Calculations on Sb2OSe2 (#129) (ε_[100] = -3%, uniaxial) with SevenNet-0+D3(BJ) (machine-learned potential) yield an atomic volume of 21.9 Å3/atom.
Calculations on Hf3SnO8 (P-4m2) with PBEsol yield an atomic volume of 11.0 Å3/atom.
With PBE, we obtain for GaSb (ε_[001] = +1%, uniaxial) an atomic volume of 30.1 Å3/atom.
Experiment gives AuBr (P42/ncm) a volume of 28.02 Å³/atom (diffraction). With PBE+D3(BJ), we obtain for AuBr (P42/ncm) an atomic volume of 27.2 Å3/atom.
With LDA, we obtain for ordered Pt2In0.5Ga0.5 (#187) an atomic volume of 15.4 Å3/atom.
When GaP (F-43m) is measured, the volume is 20.24 Å³/atom (diffraction). Calculations on wurtzite GaP (#186) with LDA yield an atomic volume of 19.6 Å3/atom.
Calculations on CaCo2O4 (#227) with r2SCAN yield an atomic volume of 10.6 Å3/atom.
With PBE, we obtain for CuZr (#63) an atomic volume of 17.7 Å3/atom.